First-principles data

PBE+D3(BJ) predicts that zinc blende indium phosphide (+2% biaxial strain parallel to (001)) has an energy relative to the unstrained structure of 5.224 meV per atom and an average in-plane normal stress (+ tensile, − compressive) of 1.623 GPa.
DFT (PBEsol) predicts that AgAlCaLi (space group F-43m) has a N(E) within ~0.2 eV of E_F of 0.561 states/eV per atom and an average v_F of 4.639 10⁵ m/s.
DFT (PBEsol) gives tetrataenite (FeNi) (ε_[001] = -0.8%, uniaxial) a total magnetic moment per atom of 1.6 μ_B/atom. In experiments on unstrained Fe0.5Ni0.5 (alloy, Fm-3m), the saturation moment per atom is 1.65 μB (magnetisation).
HSE03 gives GeSSe (space group Cc) (remark: doubtful: it includes the strain energy of another functional's geometry) an energy per atom referenced to the I212121 atomic arrangement of 0.597 meV per atom.
PET-OMat-S (machine-learned potential) predicts that CN2Ti3 (space group Cmcm) has a B_0 of 252 GPa.
mBJ predicts that SbAs (antimony arsenide) (space group R3m) has a calculated VBM–CBM gap of 0.0 eV. When it is measured, the band gap is 0 eV (metallic, no gap).
MACE-MPA-0 (machine-learned potential) predicts that CoCuInNi (space group F-43m) (remark: without LO-TO splitting) has a top zone-centre optical mode of 204 cm⁻¹.
DFT (PBEsol) gives O6Pb2SnTi (space group P4/mmm) a formation energy from the elements of -2.0 eV per atom.